Simulation summary

Crystal, Symmetry, System, expt., Theory, Remark, Result
Cd2HgCl6, C2/m, -, -, PBEsol+D3(BJ), -, mean electron effective mass 0.42 m_e
HfZrBr8, P2, -, -, PBE+D3(BJ), -, calculated band gap 2.78 eV
Ni2AuCuSn4, P2/m, "Co substituting for Ni (next to 2 Cu and 6 Sn), 1 in 8", -, PBEsol, -, density of states within about 0.4 eV of the Fermi level 0.453 states/eV per atom
ThRhSi3, I4mm, -, -, PET-MAD-S 1.6 (machine-learned potential), -, volume 17.4 Å³/atom
Ga3Al2P3As2, Cm, -, -, r²SCAN, -, lattice constant a 13.00 Å; lattice constant b 3.921 Å; lattice constant c 9.601 Å
BiSb3Te6, Cm, "two-dimensional (2D) nanosheet, thickness of 3 layers", -, HSE06, -, electron affinity 4.26 eV
rock-salt TaC(0 0 1), -, 4.5 Å slab, -, PBEsol, -, density of states within about 0.2 eV of the Fermi level 0.353 states/eV per atom
Zn3S2Se, Imm2, "(010) surface, 11.6 Å film", -, HSE06@PBE, -, calculated smallest direct gap 3.096 eV
PdSeS(0 0 1), P21/c, 5.6 Å slab, -, PBEsol, -, surface energy 0.66 J/m2
B2NP, P3m1, -, -, WC, -, hole mass (harmonic mean over directions) 0.324 m_e
BaSrPb2O6, Imm2, -, -, AM05, -, volume 15.4 Å³/atom
NbS2Cl2, C2/m, -, volume = 21.75 Å³/atom (diffraction), PBE+D3(BJ), -, volume 21.1 Å³/atom
InGa2PAs2, Imm2, "(100) surface, 4.0 Å film", -, PBE, -, ionization energy 5.14 eV
ZrN(10-10), P63/mmc, 8.2 Å slab, -, PBEsol, -, mean distance to the nearest neighbour 2.219 Å; distance between the film's outermost nuclei 6.858 Å; shortest distance between two atoms 2.185 Å
trigonal Se, P3221, "neutral Se vacancy, 27-atom cell, from the pure elements", -, PET-OMat-S+D3(BJ) (machine-learned potential), -, formation energy 1.18 eV
InGa3O6, R3, -, -, PBE, -, density 6.469 g/cm³; mean distance to the nearest neighbour 1.975 Å; lattice constant a 5.189 Å; lattice constant c 13.87 Å; mean distance from Ga to its 6 nearest neighbours 2.041 Å
Ag8SO3, F-43m, -, -, r²SCAN+D3(BJ)-ATM, doubtful: the cell and its end members may not have kept one structure, energy of mixing from Ag2O and Ag2S in the Pn-3m structure 27.45 meV/atom
orthorhombic MnP, Pnma, -, ordered moment = 1.3 μB (for Mn), MS2, -, density of states within about 0.2 eV of the Fermi level 0.441 states/eV per atom; spin polarisation near the Fermi level -53.61 %; largest spin moment on one atom 1.571 μB
CSi3, P-4m2, "neutral C-on-Si antisite (C_{Si}) (next to 4 Si), simulation box of 32 atoms", -, PBEsol, -, density of states within about 0.4 eV of the Fermi level 0.125 states/eV per atom
HgBrI, P-4m2, "Cu replacing Hg (Cu_{Hg}) (next to 4 Br), 1 in every 8 substituted", -, RPBE+D3, "doubtful: the moment doesn't fit the electron count, so bands are partly filled on this k-mesh", net spin moment of the cell 0.833 μB; largest spin moment on one atom 0.304 μB
TaTi3Si4, Pmmm, "Al replacing Si (Al_{Si}) (site 1 of 2), 1 in every 16 substituted", -, SCAN, doubtful: it includes the strain energy of another functional's geometry, substitution energy 0.16 eV
LiPt, P-6m2, "neutral Pt vacancy, 36-atom cell", -, PW91, doubtful, density of states within about 0.4 eV of the Fermi level 0.354 states/eV per atom
VCoNiSi6, I4mm, "(100) surface, 7.2 Å film", -, r²SCAN, -, density of states within about 0.2 eV of the Fermi level 0.430 states/eV per atom
MnPS3, -, "neutral P-on-Mn antisite (P_{Mn}) in a sheet, simulation box of 30 atoms", -, PBE, not the ground state, net spin moment of the cell 24 μB; largest spin moment on one atom 4.118 μB
Ga3Ge2(10-11), R-3m, 7.9 Å slab, -, PBE, -, work function 4.13 eV
HfSiO4, P-421m, "(100) surface, 6.7 Å film", -, HSE06, -, calculated smallest direct gap 5.144 eV
SnSi2, P3m1, "neutral Si-on-Sn antisite (site 2 of 4), 36-atom cell, Sn-rich", -, PBEsol, -, formation energy -0.43 eV
HfZr2N3(10-10), P-3m1, 11.1 Å slab, -, vdW-DF-C09, doubtful: it includes the strain energy of another functional's geometry, surface energy 3.15 J/m2
HfZr3CN3, Pmmm, "W replacing Hf (W_{Hf}), 1 in every 4 substituted", -, r²SCAN, -, lattice constant a 3.244 Å; lattice constant b 4.585 Å; lattice constant c 6.503 Å; mean distance from the doped site to its 6 nearest neighbours 2.306 Å; change in volume per atom -0.985 %
In3Al3P2Sb4, P3m1, "neutral In vacancy (V_{In}) (next to 3 P and 1 Sb), simulation box of 36 atoms", -, PBE, -, mean outward shift of the defect site's first shell of neighbours -0.169 Å; largest shift of a host atom 0.383 Å
CoAg(11-20), P-6m2, 9.3 Å slab, -, PBE, -, net magnetic moment 0.88 μB/atom
PtTe(11-20), R-3m, 7.9 Å slab, -, PBE, -, density of states within about 0.2 eV of the Fermi level 0.488 states/eV per atom